First-principles data

compound & symmetry & system & method & remark & result & lab value \\
\hline
W2NbVO8 & Cmm2 & - & DFT (r2SCAN) & - & density of states within about 0.4 eV of the Fermi energy 0.271 states/eV per atom; electron spin polarization in an energy window around E_F 8.16 %; maximum local spin moment 1.723 Bohr magnetons & - \\
MoSSe & P-3m1 & sheet, number of layers: 5 & PBE+D3(BJ) & doubtful & ionization energy 5.3 eV & - \\
GeSb2S2Te2 & R3m & sheet, 1 layer & rVV10 & doubtful & ionization energy 6.4 eV & - \\
SrCaTi2O6 & I-42m & (100) surface, 10.9 Å film & hybrid DFT (HSE06) & - & calculated band gap 4.1 eV & - \\
YBi2SbS6 & Cm & sheet, 1 layer thick & optB86b-vdW & doubtful & ionization energy 6.1 eV & - \\
tungsten disulphide & P63/mmc & sheet, number of layers: 2 & HSE06@PBE & - & calculated band gap 1.9 eV & WS2 (P63/mmc): optical gap 2.09 eV (film, 1 layer, 0 K, A exciton in transmission) \\
Ti2WVO8 & Cm & - & DFT (PBE) & - & net magnetization 0.2 μ_B/atom & - \\
Si2CGe & P-4m2 & Ga substituting for Si, 6.25% Ga & DFT (PBE) & - & c 5.270 Å; mean dopant–neighbour distance over the 2 closest atoms 2.140 Å; volumetric strain based on volume per atom -0.460 % & - \\
HfZr2TaS8 & P2 & - & PBE+D3(BJ) & - & average interlayer distance d 5.743 Å & - \\
(11-20)-oriented Ga2AlAs3 surface & P3m1 & film 10.1 angstroms in thickness & PBE+D3(BJ) & doubtful: it includes the strain energy of another functional's geometry & surface formation energy 0.9 J m-2 & - \\
(010)-oriented ZrCS surface & C2/m & film 5.4 angstroms in thickness & DFT (PBE) & - & nearest-neighbor distance averaged over all atoms 1.943 Å; slab thickness d between the centres of the outermost atoms 4.603 Å; smallest interatomic separation 1.317 Å & - \\
(11-20)-oriented Ga3AsSb2 surface & P3m1 & film 4.2 angstroms in thickness & DFT (PBE) & - & ionization energy 4.9 eV & - \\
ordered AlSe0.5S0.5 & R3m & sheet, number of layers: 4 & MACE-MPA-0+D3(BJ) (machine-learned potential) & - & cleavage energy 0.2 J m-2 & - \\
(110)-oriented lithium gallium sulfide surface & I-42d & film 10.0 angstroms in thickness & DFT (PBE) & - & ionization energy 6.3 eV & - \\
stishovite (SiO2) & P42/mnm & (100) surface, 14.7 Å film & HSE06@PBE & - & ionization energy 9.9 eV & SiO2 (amorphous): ionisation energy 9.4 eV \\
HfSSe & P-3m1 & S-site P (PS), site fraction 1/8 & DFT (PBE) & doubtful & total magnetization of the cell 0.134 Bohr magnetons; maximum local spin moment 0.037 Bohr magnetons & - \\
(111)-oriented nickel surface & - & film 8.1 angstroms in thickness & DFT-LDA & doubtful: it includes the strain energy of another functional's geometry & surface formation energy 2.9 J m-2 & Ni (Fm-3m): mean surface energy 2.28 J/m² \\
MgZnO2 & I41/amd & (001) surface, 6.5 Å film & rigid-ion Morse (force field) & - & surface formation energy 1.1 J m-2 & - \\
(110)-oriented niobium metal surface & - & film 14.0 angstroms in thickness & DFT (PBE) & - & density of states within about 0.2 eV of the Fermi energy 1.436 states/eV per atom & - \\
ZrTiGe2O8 & Immm & - & MACE-MPA-0 (machine-learned potential) & - & mixing energy relative to TiGeO4 and ZrGeO4 in the Cmmm structure 7.585 meV/atom & - \\
ordered In0.75Al0.25Sb0.75P0.25 & Pmm2 & - & DFT (PBE) & - & average bond length from Sb to its 4 closest atoms 2.816 Å & - \\
(10-10)-oriented WZ indium(III) arsenide surface & - & film 11.2 angstroms in thickness & PBE0+D3(BJ) & - & E_vac − E_CBM 3.7 eV & InAs (F-43m): electron affinity 4.9 eV \\
ReSTe & I-4m2 & neutral S vacancy (VS), 24 atoms per supercell & DFT (PBE) & doubtful & total magnetization of the cell 0.258 Bohr magnetons; maximum local spin moment 0.247 Bohr magnetons & - \\
HfTiB4 & Immm & - & DFT (PBE) & - & density of states within about 0.4 eV of the Fermi energy 0.121 states/eV per atom; G_VRH 246.4 GPa; isotropic Young's modulus in the Voigt–Reuss–Hill (VRH) scheme 556.6 GPa; frequency of the highest optical mode at Γ in the computed cell 851.5 1/cm; direction-averaged ω_p 4.026 eV; direction-averaged resistivity scaling figure of merit (ρ_0λ) 22.32 10⁻¹⁶ Ω m² & - \\
P2-NaCoO2 & P63/mmc & (11-20) surface, 5.9 Å film & vdW-DF-cx & doubtful: it includes the strain energy of another functional's geometry & surface formation energy 1.8 J m-2 & - \\
zinc-blende ZnSe & F-43m & neutral Li interstitial, 32-atom cell & DFT (PBE) & - & greatest distance moved by any host atom 0.073 Å & - \\
Hg2ZnSeTe2 & I-4m2 & - & DFT (PBE) & - & unit cell dimension a 4.500 Å; c 19.15 Å; ρ_calc 6.857 g/cm³; nearest-neighbor distance averaged over all atoms 2.713 Å; smallest interatomic separation 2.694 Å & - \\
PtSeTe & P3m1 & sheet, number of layers: 4 & r2SCAN+D3(BJ)-ATM & - & cleavage energy 0.5 J m-2 & - \\
ordered Na0.5Li0.5C & C2 & neutral H interstitial defect (H(i)), 24-atom supercell, elemental reference states & MACE-MPA-0 (machine-learned potential) & - & energy of formation 1.3 eV & - \\
(0001)-oriented 4H-germanium surface & - & slab thickness 6.7 Å, H-passivated & DFT (PBE) & - & E_vac − E_CBM 4.1 eV & - \\
Pb2SSe & R-3m & neutral S vacancy, 28-atom cell, from the pure elements & DFT (PBE) & doubtful & energy of formation 1.8 eV & - \\
ordered MgSn0.5Si0.5N2 & I-4 & neutral antisite Si on the Sn sublattice (SiSn), 40 atoms per supercell & DFT (PBE) & - & average outward movement of the atoms coordinating the defect site -0.277 Å; greatest distance moved by any host atom 0.284 Å & - \\